Compound & Symmetry & Case & Theory & Result & measured \\
\hline
Mg3Ge3V2O12 & C2/c & - & r²SCAN+U & V/N 10.8 Å³ per atom & - \\
Rh2Te3 & R-3c & - & DFT-r2SCAN & compression modulus 105 GPa & - \\
BaMg2Sb2 & P-3m1 & - & DFT-r2SCAN & high-frequency dielectric constant ε_∞ (r2SCAN) 8.78 & - \\
Cr2Mo3O12 & Pbcn & - & DFT-r2SCAN & V/N 13.1 Å³ per atom & - \\
Lu11AgTa4O28 & P1 & non-spin-polarized & r²SCANh & formation enthalpy -3.45 eV per atom & - \\
Mg2ScSbN4 & C2/c & - & DFT-HSE06 & calculated band gap 3.37 eV & - \\
Li3Hf9Ni3Pd5PtAl3Sn6 & Cm & - & DFT-r2SCAN & crystallographic density D_x 10.10 g/cc; energy above the convex hull of competing phases 26 meV atom⁻¹; E_coh 5.12 eV per atom & - \\
Zr5In12Sn3 & I4/m & - & DFT (LDA) & net magnetization 0.00 μB per atom & - \\
Rh5CuIn6(0001) slab & P-3m1 & - & RPBE & adsorption energy of atomic hydrogen at the GGA-RPBE level 0.05 eV & - \\
Ni10Co5OsTe32(001) slab & C2/m & - & the study of adsorption in HSE06+D4 (starting from r²SCAN's structures) & energy of adsorption of hydrogen from D4-corrected HSE06 -0.38 eV; energy of adsorption of sulfur from D4-corrected HSE06 0.21 eV; hydrogen adsorption energy minus sulfur adsorption energy using HSE06 with the D4 dispersion correction -0.59 eV & - \\
LiThCu4(130) slab & Cmmm & - & DFT-r2SCAN & work function 3.18 eV & - \\
Ba2As & P-3m1 & - & r²SCAN+rVV10 & shear modulus 4 GPa; Young's modulus 12 GPa & - \\
CuGa2Al(NH3)Se5 & Pmn21 & - & DFT-HSE06 & calculated direct gap E_g^dir 0.53 eV & - \\
GdLu2Al5O12 & I41/acd & - & an estimate of Ce³⁺'s light (r²SCAN+U ΔSCF and a learned potential's force constants) & estimated Stokes shift of the Ce³⁺ emission 0.23 eV; predicted full width at half maximum of each of the two Ce³⁺ emission sub-bands at 300 K 209 meV & - \\
Mn2Fe3AlB4 & Pmmm & - & DFT-r2SCAN & formation enthalpy -0.30 eV per atom & - \\
SnSi2S6 & Fdd2 & - & r²SCAN+rVV10 & crystallographic density D_x 2.70 g/cc; energy above the convex hull of competing phases 35 meV atom⁻¹; E_coh 4.15 eV per atom & - \\
La7Ni8InO16(O2)8 & P1 & - & r²SCAN+U & crystallographic density D_x 5.65 g/cc; energy above the convex hull of competing phases 178 meV atom⁻¹ & - \\
zinc blende CdSe & - & - & DFT-HSE06 & calculated direct gap E_g^dir 1.52 eV; calculated E_g^SOC 1.39 eV & band gap = 1.7 eV (sphalerite, 300 K, direct), band gap = 1.7 eV (zincblende, 300 K) \\
Zn2Be3Te5 & P21 & - & DFT-r2SCAN & crystallographic density D_x 5.32 g/cc; energy above the convex hull of competing phases 14 meV atom⁻¹; E_coh 3.06 eV per atom & - \\
Ta2O5 & Fm-3m & - & HSEsol & V/N 15.8 Å³ per atom & Ta2O5 (Pmmm): volume = 12.73 Å³/atom (diffraction) \\
ZrB & R-3m & - & r²SCAN+rVV10 & formation enthalpy -0.77 eV per atom & - \\
LaNiZn(210) slab & Pnma & - & RPBE & RPBE molecular adsorption energy of N2 -0.23 eV & - \\
MgAl2O4 & P2/c & - & DFT-r2SCAN & shear modulus 131 GPa; Young's modulus 327 GPa & MgAl2O4 (spinel, Fd-3m): shear modulus = 108.5 GPa (298 K), Young's modulus = 238 GPa (ceramic, 298 K) \\
LiBe2BO4 & I-4 & - & DFT-r2SCAN & compression modulus 209 GPa & - \\